First-principles data

| crystal | space group | lab value | theory | volume per atom [A^3/atom] |
|---|---|---|---|---|
| InAu2Sb | P-6m2, no. 187 | - | PBEsol | 22.4 |
| Sc2Rh4Ag2B | I4/mmm, no. 139 | - | BEEF-vdW | 15.4 |
| NbW3 | Immm, no. 71 | - | r²SCAN+SOC | 16.3 |
| NaTaN2 | I-42d | - | vdW-DF3-opt1 | 15.4 |
| Ba2PbF6 | Immm, no. 71 | - | r²SCAN | 18.9 |
| K2SiF2Br2Cl2 | Fmmm | - | r²SCAN | 24.5 |
| InAl2NP2 | I-4m2, no. 119 | - | r²SCAN | 17.8 |
| Rb4GeO4 | P-1, no. 2 | Rb4GeO4 (P21/c): volume = 20.65 Å³/atom (diffraction) | MACE-MPA-0 (machine-learned potential) | 22.2 |
| LaPdPt3Al3 | P2/m, no. 10 | - | PBEsol | 17.4 |
| MgSc5CuNi5 | Cm, no. 8 | - | HSE06 | 15.7 |
| Pd3Al | P4/mbm, no. 127 | - | PBEsol | 14.3 |
| LaPtBi (lanthanum platinum bismuthide) | P63mc, no. 186 | - | PBEsol | 25.4 |